DFT results

* Mg4Sn3SiAs8 in P3m1: PET-OMat-S (machine-learned potential) bulk elastic modulus 43 GPa
* δ-titanium(III) nitride: WC V/N 9 Å^3/atom; vs measured: volume = 9.51 Å³/atom (diffraction)
* Li3VF6 (trilithium hexafluorovanadate) in P21/c: r2SCAN calculated band gap on the k-point mesh, which may exceed the true gap (0 if below 0.1 eV) 1.07 eV
* Rb2WF4Cl2 in P4/mmm, in the K2WF4Cl2 lattice: PBEsol D(E) averaged from about 0.2 eV below to about 0.2 eV above EF 0.894 states/eV per atom
* Al6Se5S in Cm: PET-OMat-S+D3(BJ) (machine-learned potential) bulk elastic modulus 27 GPa
* Au3NiSn4 in P2/m: PET-OMat-S (machine-learned potential) bulk elastic modulus 78 GPa
* WMo3Se4Te4 in P3m1: HSE06 calculated minimum vertical band gap 1.242 eV
* BaPb7Zn4S12 in Pm: LDA calculated band gap 1.2 eV
* WSeTe, 2D form: HSE06@PBE calculated minimum vertical band gap 1.628 eV
* NaNbO3 (sodium metaniobate) in Amm2: HSE06@PBE calculated minimum vertical band gap 4.821 eV; vs measured: NaNbO3 (Pbcm): smallest direct gap = 4.45 eV (295 K, spectroscopic ellipsometry)
* Al3RhN in Pm-3m: LDA bulk elastic modulus 187 GPa
* sulvanite-type copper tantalum sulfide: HSE06 calculated band gap 3.0 eV; vs measured: band gap = 2.83 eV (powder, optical spectroscopy)
* chalcopyrite-type zinc tin antimonide, +2.4% (001) biaxial strain: PBEsol V/N 32 Å^3/atom
* cubic calcium zirconium trioxide: mBJ electron effective mass m* 0.62 m_e
* B2NP in P3m1: PET-OMat-S (machine-learned potential) formation energy from the elements -0.4 eV/atom
* Sc2PCl3 in P4/mmm: PET-MAD-S 1.6 (machine-learned potential) formation energy from the elements -1.9 eV/atom
* FeSb2S4 in Pnma: PBE+rVV10L (remark: doubtful) calculated band gap 0.2 eV
* Bi3AlO6 in R3: PBE V/N 15 Å^3/atom
* SnGeS2 in Pmc21: LDA formation energy from the elements -0.4 eV/atom
* Fe (elemental iron) in Fm-3m: MACE-MPA-0 (machine-learned potential) polycrystalline shear modulus in the Voigt-Reuss-Hill approximation 75.62 GPa, Young's modulus (Voigt–Reuss–Hill average) 162.4 GPa, stiffness matrix element C11 113.9 GPa, stiffness matrix element C12 38.38 GPa, stiffness matrix element C44 120.0 GPa, ν_VRH 0.074; vs measured: Fe (Im-3m): shear modulus = 80.26 GPa (298 K); Fe (bcc, Im-3m): Young's modulus = 200 GPa (298 K); Fe (α, bcc, Im-3m): Poisson's ratio = 0.29
* CdHgS2 in P-4m2: B3LYP calculated minimum vertical band gap 1.431 eV
* CuAl5 in P-3m1, -1.5% [0001] uniaxial strain: LDA D(E) averaged from about 0.4 eV below to about 0.4 eV above EF 0.361 states/eV per atom
* InGaAlN3 in P3m1, +1.5% biaxial strain in the (11-20) plane: HSE06@PBE calculated band gap 2.2 eV
* WMoSe4, 2D form: MS2 E_vac − E_VBM 5.4 eV